Calculated properties

NaCl-type barium monotelluride / PET-OMat-S+D3(BJ) (machine-learned potential) / average volume per atom 42.8 Å³ per atom [measured: volume = 42.62 Å³/atom (diffraction)]
1T-platinum(IV) selenide (P-3m1), ultrathin sheet, 3-layer slab / r2SCAN / EA 4.73 eV
LuThAl6 (P-6m2) / r2SCAN / cell parameter a 6.363 Å / unit-cell edge length c 4.565 Å / theoretical density 5.901 g/cm³ / average nearest-neighbour interatomic distance 2.825 Å / shortest interatomic contact 2.691 Å
YAl2InN4 (Cmmm) / HSE06 / calculated electronic band gap 1.90 eV